In4PAs3 in R3m
functional: GFN1-xTB (tight binding)
remark: without LO-TO splitting
highest phonon wavenumber at q = 0 (without LO–TO splitting): 335 cm-1

tetragonal Na$_{2}$SnPbI$_{6}$ in P4/mmm, No. 123
functional: PBEsol
remark: without LO-TO splitting
highest phonon wavenumber at q = 0 (without LO–TO splitting): 125 cm-1

cubic LaSe in Fm-3m, No. 225, at the lattice parameters of LaTe
functional: PBEsol
B$_{0}$: 30 GPa
measured: unstrained LaSe (Fm-3m): bulk modulus = 74 GPa (powder, synchrotron X-ray diffraction in a diamond anvil cell)

antiperovskite La3InN in Pm-3m
functional: MS2
density of states N(E) averaged over approximately E$_{F}$ ± 0.2 eV: 0.485 states/eV per atom

tetragonal LaRhGe$_{3}$ in I4mm, No. 107, +2.4% biaxial strain parallel to (110)
functional: r2SCAN
density of states N(E) averaged over approximately E$_{F}$ ± 0.2 eV: 0.298 states/eV per atom
strain energy: 12.55 meV/atom
average in-plane stress (tensile positive): 4.130 GPa

Zn2SeTe in P3m1
functional: mBJ
average electron effective mass: 0.20 m_e

rhombohedral Li$_{2}$TaNbO$_{6}$ in R-3, No. 148
functional: GW (G0W0@PBE)
calculated energy band gap: 4.0 eV

tetragonal GeSc$_{2}$Se$_{2}$Te$_{2}$ in I-4m2, No. 119
functional: PBE+SOC
remark: doubtful: it includes the strain energy of another functional's geometry
formation energy: -1.0 eV/atom

cubic Al$_{3}$InN$_{4}$ in Pm-3m, No. 221, -1% strain applied along the [110] axis
functional: PBEsol
calculated energy band gap: 2.1 eV

AuSbTe2 in R3m, -1.5% biaxial strain in the (0001) plane
functional: PBE
density of states N(E) averaged over approximately E$_{F}$ ± 0.2 eV: 0.599 states/eV per atom
average band velocity magnitude at E$_{F}$: 7.999 10⁵ m/s
average in-plane stress (tensile positive): -0.646 GPa

PbCdSSe in Pmm2
functional: HSEsol
calculated E$_{g}$ (direct): 1.856 eV

rhombohedral In$_{2}$Al$_{3}$P$_{3}$As$_{2}$ in R3m, No. 160, +0.8% biaxial strain parallel to (0001)
functional: SCAN
directional harmonic mean hole mass ⟨1/m$_{h}$*⟩⁻¹: 0.268 m_e

Si$_{3}$C$_{5}$, sheet, biaxially strained in plane by -1.6%
functional: LDA
remark: doubtful
conduction band minimum below the vacuum level: 4.6 eV

Cs2PtAuF6 in Fm-3m
functional: PBEsol
calculated energy band gap: 0.0 eV

trigonal Mg$_{4}$V$_{2}$O$_{9}$ in P-3c1, No. 165
functional: r2SCAN
remark: doubtful: it includes the strain energy of another functional's geometry
formation energy: -2.8 eV/atom

TiN
functional: PBE
B$_{0}$: 279 GPa
measured: bulk modulus = 292 GPa